{"formula": "Mg6Sc6Zr2Ti", "sg": "Fmmm", "xc": "DFT (PBEsol)", "mean atomic volume [Å³/atom]": 22}
{"formula": "Hf6Re2WPt3", "sg": "Cmmm", "xc": "BEEF-vdW", "mean atomic volume [Å³/atom]": 18}
{"formula": "Cu4 Pd1 Sc1", "sg": "F4̄3m", "xc": "r2SCAN meta-GGA", "mean atomic volume [Å³/atom]": 13}
{"formula": "Ga4 Hf3 Mg4 Rh4 Zr1", "sg": "P4̄3m", "xc": "DFT (PBEsol)", "mean atomic volume [Å³/atom]": 16}
{"formula": "In1 La1 Po2", "sg": "Amm2", "xc": "r2SCAN meta-GGA", "mean atomic volume [Å³/atom]": 34}
{"formula": "Bi1 S1 Sb1 Se1 Te1", "sg": "Pm", "xc": "rev-vdW-DF2", "mean atomic volume [Å³/atom]": 29}
{"formula": "Al2 Ni3 Ru2 Si3", "sg": "Amm2", "xc": "vdW-DF3-opt2", "mean atomic volume [Å³/atom]": 12}
{"formula": "Ba3 Hf2 Mn1 O9", "sg": "P3̄m1", "xc": "DFT (PBEsol)", "mean atomic volume [Å³/atom]": 13}
{"formula": "YMn3Al3GaO12", "sg": "R-3", "xc": "r2SCAN meta-GGA", "remark": "not the ground state", "mean atomic volume [Å³/atom]": 9}
{"formula": "Al1 Cu3", "sg": "P6₃/mmc", "xc": "DFT (PBEsol)", "mean atomic volume [Å³/atom]": 12}
{"formula": "Ba1 Ca1 S2", "sg": "P6₃/mmc", "xc": "PET-OMat-S (machine-learned potential)", "mean atomic volume [Å³/atom]": 28}
{"formula": "C5 Hf4 Zr1", "sg": "I4/m", "xc": "MACE-MPA-0 (machine-learned potential)", "mean atomic volume [Å³/atom]": 13}
{"formula": "In1 La3 Mn1 S7", "sg": "P6₃", "xc": "r2SCAN meta-GGA", "remark": "not the ground state", "mean atomic volume [Å³/atom]": 24}
{"formula": "A15 V₃Pt", "sg": "Pm3̄n", "xc": "r2SCAN meta-GGA", "mean atomic volume [Å³/atom]": 14, "measured": "volume 13.89 Å³/atom (diffraction)"}
{"formula": "Hf6 N1 Zr2", "sg": "Fm3̄m", "xc": "MACE-MPA-0 (machine-learned potential)", "mean atomic volume [Å³/atom]": 20}
{"formula": "chalcopyrite CuBS₂", "xc": "DFT (PBEsol)", "mean atomic volume [Å³/atom]": 14}